BaBi2ZrO6 (space group R-3) / r2SCAN / V/N: 17.6 Å3/atom
tetragonal BaZnAl$_{3}$ (space group I4mm) / r2SCAN / V/N: 22.7 Å3/atom
tetragonal ordered CaMgSn$_{0.75}$Ge$_{0.25}$ (space group I4mm) / HSE06 / V/N: 26.7 Å3/atom
tetragonal NaBiOTe (space group P4/nmm) / r2SCAN / V/N: 22.6 Å3/atom
rhombohedral SrMgCu$_{2}$ (space group R-3m) / r²SCAN+SOC / V/N: 22.9 Å3/atom
rhombohedral CsBrF$_{6}$ (space group R-3m), +1.5% biaxial strain parallel to (11-20) / PBEsol / V/N: 19.7 Å3/atom [experimental value: unstrained CsBrF6 (R-3): volume 17.48 Å³/atom (diffraction)]
cubic PdAl (space group P2$_{1}$3) / HSEsol / V/N: 14.1 Å3/atom
Cs2MoOBr5 (space group I4mm) / mBEEF / V/N: 36.6 Å3/atom
tetragonal NaMgAsO$_{4}$ (space group I-4) / HSE06 / V/N: 15.4 Å3/atom
B1 YSe / PET-OMat-S (machine-learned potential) / V/N: 24.0 Å3/atom [experimental value: volume 23.76 Å³/atom (diffraction)]
chalcopyrite AgGaSe$_{2}$ / MACE-MPA-0+D3(BJ) (machine-learned potential) / V/N: 24.7 Å3/atom [experimental value: volume 24.42 Å³/atom (diffraction)]
PtS2 (space group R-3m), -1.2% biaxial strain in the (0001) plane / GFN1-xTB (tight binding) (remark: doubtful: it relaxed to a cell whose proportions differ from the given one's by over 8%) / V/N: 16.8 Å3/atom [experimental value: unstrained PtS2 (P-3m1): volume 18.26 Å³/atom (diffraction)]